MGGAC run on CuAu₃ in P4/mmm, No. 123 finished: theoretical E_gap = 0.00 eV; vs expt.: CuAu3 (ordered L1_2, Pm-3m): band gap 0 eV (metallic, no gap)
PBEsol+D3 run on ZnCd₃Te₃S in Pmm2, No. 25, +2% uniaxial strain parallel to [001] finished: strain energy = 0.839 meV/atom, axial stress under uniaxial loading (tensile positive) = 0.473 GPa
TASK run on BaSrPb2O6 in I-42m finished: me* = 0.29 m0
PET-MAD-S 1.6 (machine-learned potential) run on titanium in P6/mmm, No. 191, -0.75% uniaxial strain parallel to [0001] finished: mean atomic volume = 17.0 Å^3/atom; vs expt.: unstrained Ti (P63/mmc): volume 17.66 Å³/atom (diffraction)
DFT-PBEsol run on WY₆O₁₂ in R-3, No. 148, +1.2% uniaxial strain parallel to [0001] finished: wavenumber of the lowest-lying optical phonon at the Brillouin zone centre (negative if imaginary) = 110.4 cm^-1
BEEF-vdW run on WZr₂Ge₂Si₄ in C222, No. 21 finished: mean atomic volume = 16.0 Å^3/atom
GFN1-xTB (tight binding) run on Zr₄S₅Se₃ in Pm, No. 6 (remark: doubtful: it relaxed to a cell whose proportions differ from the given one's by over 8%) finished: mean atomic volume = 22.8 Å^3/atom
PET-MAD-S 1.6+D3(BJ) (machine-learned potential) run on SnLiKS₂ in C2/m, No. 12, under an applied pressure of 1 GPa finished: wavenumber of the lowest-lying optical phonon at the Brillouin zone centre (negative if imaginary) = 33.02 cm^-1
DFT-HSE06 run on Cu₇Si in Fm-3m, No. 225, +1% uniaxial strain parallel to [110] finished: DOS near EF (about ±0.2 eV) = 0.225 states/eV per atom, strain energy = 0.587 meV/atom, axial stress under uniaxial loading (tensile positive) = 1.514 GPa
HSE03 run on Pb₂GeSn in P3m1, No. 156, (0001) in-plane biaxial strain of -0.8% finished: theoretical E_gap = 0.00 eV
DFT-HSE06 run on TiRu4Pt in F-43m (remark: doubtful: it includes the strain energy of another functional's geometry) finished: ΔHf = 0.14 eV atom⁻¹
HSE06+BSE run on KMgSbCl6 in P312 finished: binding energy of the first direct exciton = 0.981 eV, excitation energy of the lowest-lying bright excitonic state = 3.398 eV, BSE refractive index at 589 nm = 2.066
SevenNet-0 (machine-learned potential) run on InZnSr₄ in P4/mmm, No. 123 finished: mean atomic volume = 39.9 Å^3/atom
WC run on RbMoSeO6 in P312, +1% uniaxial strain along [11-20] finished: DOS near EF (about ±0.2 eV) = 0.201 states/eV per atom
PET-MAD-S 1.6 (machine-learned potential) run on LiGaS2 in I-42d finished: ΔHf = -1.22 eV atom⁻¹
PET-OMat-S (machine-learned potential) run on RuIn3 in P42/mnm, -2.4% biaxial strain in the (110) plane finished: directionally averaged lattice thermal conductivity κL at room temperature = 3.371 W/mK, lattice thermal conductivity perpendicular to the c axis at room temperature = 3.655 W/mK, lattice thermal conductivity parallel to c (300 K) = 2.802 W/mK, mean κ_lat of the monoisotopic crystal at room temperature = 3.384 W/mK; vs expt.: unstrained RuIn3 (P42/mnm): thermal conductivity 2 W/(m K) (polycrystal, 290 K, steady state); unstrained RuIn3 (P42/mnm): thermal conductivity 5.5 W/(m K) (300 K, less the electrons' part, lattice part)